Simulation summary

According to r²SCAN, BaSrSi (Pnma, #62) has a volume per atom of 36.2 Å^3/atom.

According to r²SCAN, ScNb3B8 (P6/mmm) has a volume per atom of 9.3 Å^3/atom.

At the PBE0 level, rubidium hexafluorobismuthate (R-3, #148) shows a volume per atom of 18.4 Å^3/atom. When it is measured, the volume is 16.93 Å³/atom (diffraction).

At the r²SCAN+rVV10 level, HfTaTe4 (P2/m, #10) shows a volume per atom of 28.8 Å^3/atom.

According to r²SCAN+rVV10, RbLuHf2O6 (P-3m1, #164) has a volume per atom of 13.1 Å^3/atom.

At the r²SCAN+U level, Sr2MnCrO6 (Cmc21) shows a volume per atom of 11.8 Å^3/atom.

At the r²SCAN+rVV10 level, Cs6PtSeI2 (P4mm, #99) shows a volume per atom of 46.9 Å^3/atom.

At the r²SCAN level, OsPTe (P21/c, #14) shows a volume per atom of 18.8 Å^3/atom.

At the HSE06 level, Rb2NaLuF6 (Fm-3m) shows a volume per atom of 17.4 Å^3/atom.

According to r²SCAN, Tb2Ir2CuZn (C2/m, #12) has a volume per atom of 17.4 Å^3/atom.

According to PBE+D3, silver(I) carbonate (C2/c, #15) has a volume per atom of 13.1 Å^3/atom. Measurements on Ag2CO3 (P21/m) find a volume of 12.57 Å³/atom (diffraction).

At the r²SCAN level, W2NiIr4Ga (I4/mmm, #139) shows a volume per atom of 14.1 Å^3/atom.

According to r²SCAN, bismuth telluride iodide (P3m1, #156) has a volume per atom of 40.6 Å^3/atom.

According to PBE, BaSn(SO4)2 (I-4, #82) has a volume per atom of 14.3 Å^3/atom.

According to r²SCAN+rVV10, AgCa2YSe4 (Cmmm) has a volume per atom of 24.9 Å^3/atom.

At the r²SCAN+U level, Cr2F9 (P1, #1) shows a volume per atom of 12.4 Å^3/atom.

According to r²SCAN+rVV10, Ba2SiTe4 (P21/m, #11) has a volume per atom of 37.1 Å^3/atom.

According to r²SCAN, Co2CrAl (Fm-3m) has a volume per atom of 11.4 Å^3/atom.

According to r²SCAN, LiCoSiO4 (Imma, #74) has a volume per atom of 8.6 Å^3/atom.

At the r²SCAN level, Cu2Cl3 (Imm2, #44) shows a volume per atom of 22.2 Å^3/atom.

At the r²SCAN+rVV10 level, brezinaite (Cr3S4) shows a volume per atom of 16.6 Å^3/atom. In the lab, it shows a volume of 15.71 Å³/atom (diffraction).

At the r²SCAN level, OsBe2 (Fd-3m) shows a volume per atom of 9.6 Å^3/atom.

At the r²SCAN level, La2Au6Sb3 (R-3m, #166) shows a volume per atom of 24.0 Å^3/atom.

According to r²SCAN+rVV10, sulphotsumoite (Bi3Te2S) has a volume per atom of 32.3 Å^3/atom.